First-principles data

| crystal | space group | system | theory | remark | result | measured |
|---|---|---|---|---|---|---|
| Ge1 Mg1 Sb2 | I-42d, #122 | external pressure of 1.5 GPa | PBEsol | without LO-TO splitting | highest Γ-point phonon frequency 268 1/cm | - |
| Ti-Al-Cu compound TiAlCu2 | P4/nmm, #129 | - | optPBE-vdW | - | cell volume per atom 14 Å³/atom | TiAlCu2 (Fm-3m): volume = 13.66 Å³/atom (diffraction) |
| Br2 Cl4 In1 Sr2 Tl1 | P1, #1 | - | r2SCAN | - | average distance from Cl to its 4 nearest neighbors 3.072 Å | - |
| Al1 Ga1 O2 S2 Zn1 | C2, #5 | ε_biax = +1% in the (001) plane | PBEsol | - | frequency of the lowest Γ-point optical mode (negative values denote imaginary frequencies) 105.8 1/cm | - |
| scandium bismuth oxide ScBiO4 | P2/c, #13 | - | r2SCAN | - | E_form -2.1 eV atom⁻¹ | - |
| W-Mo-Ir-Ru compound WMoIrRu | Pmmm, #47 | - | TM | - | cell volume per atom 15 Å³/atom | - |
| MgGa2Se4 | P-42m | on the lattice of MgAl2Se4 | r2SCAN | - | mean NN distance 2.447 Å; average Ga-site bond length (4 nearest neighbors) 2.428 Å | - |
| magnesium mercury oxide Mg3Hg2O5 | I4/mmm, #139 | - | r2SCAN | - | E_form -1.8 eV atom⁻¹ | - |
| barium cadmium selenide BaCd3Se4 | P63/mmc, #194 | in the unit cell of BaCa3Se4 | TASK | - | calculated min. direct gap 1.544 eV | - |
| Au1 La1 O2 S1 | P21, #4 | - | PBEsol | - | frequency of the lowest Γ-point optical mode (negative values denote imaginary frequencies) 43.82 1/cm | - |
| zinc cadmium selenide Zn3CdSe4 | Amm2, #38 | - | SevenNet-0 (machine-learned potential) | - | cell volume per atom 26 Å³/atom | - |
| Sc-Cu-Pt-Sn compound ScCuPtSn | F-43m, #216 | - | PBEsol | - | Poisson's ratio (Voigt–Reuss–Hill average) 0.408 | - |
| Cl2 Co1 F4 Sn1 | P-1, #2 | - | PBEsol | - | mass density 3.829 g cm⁻³; mean NN distance 2.101 Å; average distance from F to its 2 nearest neighbors 2.021 Å; average distance from Cl to its 2 nearest neighbors 2.374 Å | - |
| barium sodium gold oxide Ba2NaAuO4 | P4/mmm, #123 | - | HSE06 | - | calculated min. direct gap 3.057 eV; direction-averaged hole mass m_h (harmonic mean) 1.214 m_0; Voigt–Reuss–Hill shear modulus 45.50 GPa; modulus of elasticity (Hill average) 115.3 GPa; Poisson's ratio (Voigt–Reuss–Hill average) 0.267; aggregate compressional wave velocity V_P 4.543 km s⁻¹ | - |
| Au2 Cs2 K1 P2 Rb1 | Pm, #6 | - | r²SCAN+D3(BJ)-ATM | - | E_form -0.6 eV atom⁻¹ | - |
| Sc3SnO | Pm-3m | - | PBEsol | - | E_form -1.6 eV atom⁻¹ | - |
| cubic BaF2 | Fm-3m, #225 | starting from the C2/m structure | RPA@r²SCAN | - | E_form -4.1 eV atom⁻¹ | formation enthalpy = -1207.1 kJ/mol (298 K) |
| Al2 As3 In3 N2 | R3m, #160 | - | r2SCAN | - | DOS within ~0.2 eV of E_F 0.066 states/eV per atom | - |
| chalcopyrite CuGaSe2 | - | external pressure of 2 GPa | r2SCAN | without LO-TO splitting | highest Γ-point phonon frequency 257 1/cm | CuGaSe2 (chalcopyrite, I-42d) at ambient pressure: highest zone-centre phonon = 273 cm⁻¹ (single crystal, E mode, Raman) |
| Bi3AsSe6 | R3m | +2% biaxial strain in the (0001) plane, other dimensions held | rVV10 | doubtful: the gap is so narrow that the bands may be crossed or inverted | calculated min. direct gap 0.082 eV | - |
| Mo10AlSn | C2/m | - | PET-MAD-S 1.6 (machine-learned potential) | - | speed of sound (shear waves, polycrystal) 2.739 km s⁻¹; elastic-constant Debye temperature T_D 363.5 K | - |
| strontium zinc sulfide Sr4ZnS5 | I4/mmm, #139 | - | evGW@r²SCAN | - | calculated energy band gap 3.1 eV | - |
| hafnium niobium carbide HfNbC | R3m, #160 | in the unit cell of TiNbC | LDA | - | DOS within ~0.2 eV of E_F 0.616 states/eV per atom; mean carrier speed at the Fermi energy 4.065 10⁵ m/s | - |
| Ag1 Ga5 S4 Se4 | P-42m, #111 | - | BLYP | - | cell volume per atom 26 Å³/atom | - |
| Pd-Au-Sn compound Pd2AuSn | Fm-3m, #225 | - | r2SCAN | - | DOS within ~0.2 eV of E_F 0.370 states/eV per atom; mean carrier speed at the Fermi energy 9.906 10⁵ m/s | - |
| Ta-Ru-Cu compound TaRuCu4 | F-43m, #216 | - | PBEsol | - | cell volume per atom 12 Å³/atom | - |
| barium calcium oxide Ba3CaO4 | Cmmm, #65 | - | PBEsol+D3 | - | calculated energy band gap 1.6 eV | - |
| aluminum niobium gallium antimonide AlNb2GaSb2 | P-4m2, #115 | - | PET-OMat-S (machine-learned potential) | - | bulk modulus K 115 GPa | - |
| zinc cadmium antimonide ZnCdSb4 | Pc, #7 | - | LDA | - | effective mass of electrons 0.10 m_0 | - |
| Cu-Au-Ag-Sn compound CuAu2Ag6Sn3 | C2/m, #12 | - | SOGGA | - | cell volume per atom 17 Å³/atom | - |
| 1T-PdSe2 | P-3m1 | +2% uniaxial strain along [0001] | MACE-MPA-0 (machine-learned potential) | without LO-TO splitting | highest Γ-point phonon frequency 193 1/cm | unstrained PdSe2 (orthorhombic puckered pentagonal layered, Pbca): highest zone-centre phonon = 271.5 cm⁻¹ (300 K, Raman) |
| strontium copper selenide SrCu2Se2 | P-3m1, #164 | - | r2SCAN | - | frequency of the lowest Γ-point optical mode (negative values denote imaginary frequencies) 44.56 1/cm | - |